First-principles data

1. K2NiF4-type Ca2SiO4 (space group I4/mmm): r²SCAN+rVV10 volume 10.5 Å³ per atom; vs experiment: Ca2SiO4 (P21/c): volume = 12.36 Å³/atom (diffraction)
2. Cs2PrF5 (space group Pnma): r²SCAN+rVV10 volume 20.9 Å³ per atom